Computed values

Compound  Symmetry  Case  Functional  Result  measured
wurtzite CdS  P6_3mc, no. 186  +1.5% shear deformation between [0001] and [11-20]  r2SCAN  theoretical direct gap E_g,dir 1.606 eV  unstrained CdS (wurtzite, P63mc): band gap = 2.42 eV (at Γ)
C4H11NO2Te  Pmn2_1, no. 31  under 3 GPa pressure  HSE06+D3(BJ)  theoretical direct gap E_g,dir 3.828 eV  -
cubic perovskite KTaO3  -  initial space group: Pm-3m  HSE06  theoretical direct gap E_g,dir 4.133 eV; Hill-averaged shear modulus G_H 137.8 GPa; aggregate Young's modulus Y (VRH) 340.2 GPa; elastic modulus C11 469.5 GPa; elastic modulus C12 85.41 GPa; elastic modulus C44 110.1 GPa  smallest direct gap = 4.15 eV (295 K, spectroscopic ellipsometry), shear modulus = 124 GPa, Young's modulus = 316 GPa, C11 = 431 GPa (cubic, single crystal, 298 K), C12 = 102.7 GPa (cubic perovskite, single crystal, Brillouin scattering), C44 = 109 GPa (at room temperature)
C7H6ClNO4S  P-1, no. 2  -  HSE12  theoretical direct gap E_g,dir 4.053 eV  -
Al5PBi2Sb2  I-4m2, no. 119  -  N12  theoretical direct gap E_g,dir 0.352 eV  -
CaY2O4  Fd-3m  -  HSE06  theoretical direct gap E_g,dir 5.931 eV; Hill-averaged shear modulus G_H 51.90 GPa; aggregate Young's modulus Y (VRH) 136.1 GPa; elastic modulus C11 169.7 GPa; elastic modulus C12 95.56 GPa; elastic modulus C44 65.00 GPa  -
Cs2AuH5  I4mm  -2% biaxial strain in the (001) plane  HSE03  theoretical direct gap E_g,dir 2.074 eV; hole effective mass (harmonic mean over directions) 1.371 mₑ  -
Ba2CaS3  P-3m1, no. 164  -  TASK  theoretical direct gap E_g,dir 3.838 eV  -
C8H6Se2  P2_1/c, no. 14  under 1.5 GPa pressure  HSE06+D3(BJ)  theoretical direct gap E_g,dir 3.246 eV  -
BaSiO3  Pm-3m  on the lattice of SrSiO3  HSE06  theoretical direct gap E_g,dir 4.605 eV; hole effective mass (harmonic mean over directions) 0.654 mₑ  -
CFN  Pmmn, no. 59  -  GW (G0W0 from r2SCAN)  theoretical direct gap E_g,dir 10.45 eV  -
CdMg3Te4  Pmm2  -  HSE03  theoretical direct gap E_g,dir 2.530 eV; median optical transition energy 5.365 eV  CdMg3Te4 (alloy, F-43m): band gap = 2.8 eV (film)